Computed values

* TiPd2Sn [I4/mmm]: MS1 volume per atom 16.3 Å³ per atom
* TiHfS3Se [P3m1]: r2SCAN+rVV10 volume per atom 21.6 Å³ per atom
* Nb2TaMo [C2/m]: PET-MAD-S 1.6 (machine-learned potential) volume per atom 17.5 Å³ per atom
* Sc2TiSnN [P4/mmm]: GGA-PBEsol volume per atom 16.2 Å³ per atom
* MnCo2Zn4 [R-3m]: GAM volume per atom 13.5 Å³ per atom
* RbLuS2 [P63/mmc]: PET-OMat-S (machine-learned potential) volume per atom 26.4 Å³ per atom; vs expt.: RbLuS2 (R-3m): volume = 26.25 Å³/atom (293 K, diffraction)
* AlB4N3P2 [R3m], -3% biaxial strain in the (0001) plane: PET-OMAD-S (machine-learned potential) volume per atom 8.6 Å³ per atom
* rhombohedral MoS2, +3% [11-20] uniaxial strain: BEEF-vdW volume per atom 19.8 Å³ per atom; vs expt.: unstrained MoS2 (R3m): volume = 17.73 Å³/atom (diffraction)
* YNi2Ge2 [Fmmm]: GGA-PBEsol volume per atom 15.6 Å³ per atom
* cadmium thiogallate (CdGa2S4): HISS volume per atom 22.7 Å³ per atom; vs expt.: volume = 22.37 Å³/atom (diffraction)
* La2Se3 [R-3c]: SOGGA volume per atom 31.9 Å³ per atom
* SnTaNbO6 [Cm]: LDA volume per atom 13.9 Å³ per atom
* PbCdSn2Se4 [C2/m], (010) biaxial strain, ε = +3%: PET-OMat-S (machine-learned potential) volume per atom 28.3 Å³ per atom
* Ge3SiO8 [Cmmm]: GGA-PBEsol volume per atom 9.0 Å³ per atom
* K4ZnSb2 [R-3m], (10-10) biaxial strain, ε = +2%: PET-OMAD-S+D3(BJ) (machine-learned potential) volume per atom 39.4 Å³ per atom
* Ta3Sb [Pm-3m]: LDA volume per atom 17.8 Å³ per atom; vs expt.: Ta3Sb (Pm-3n): volume = 18.24 Å³/atom (diffraction)